Calculated properties

KGaGe in P63/mmc
functional: r2SCAN+rVV10
volume per atom: 27 A^3/atom

CsO2Sc in Fd-3m, No. 227
functional: r2SCAN
volume per atom: 23 A^3/atom

AlBa2NbO6 in Fm-3m, No. 225
functional: r2SCAN
volume per atom: 13 A^3/atom

Pt5SiTl in P4/mmm, No. 123
functional: r2SCAN
volume per atom: 16 A^3/atom

O3-NaO2Sc
functional: r2SCAN
volume per atom: 12 A^3/atom
experiment: volume = 11.77 Å³/atom (diffraction)

CTlZr2 in P63/mmc, No. 194
functional: r2SCAN
volume per atom: 19 A^3/atom

Cr3Ge in Pm-3n, No. 223
functional: r2SCAN
volume per atom: 13 A^3/atom

half-Heusler NiSbY
functional: r2SCAN+rVV10
volume per atom: 21 A^3/atom
experiment: volume = 20.96 Å³/atom (diffraction)

NaSbZn in P4/nmm, No. 129
functional: r2SCAN
volume per atom: 24 A^3/atom
experiment: volume = 24.61 Å³/atom (diffraction)

CoF6K3 in Fm-3m, No. 225
functional: r2SCAN
volume per atom: 16 A^3/atom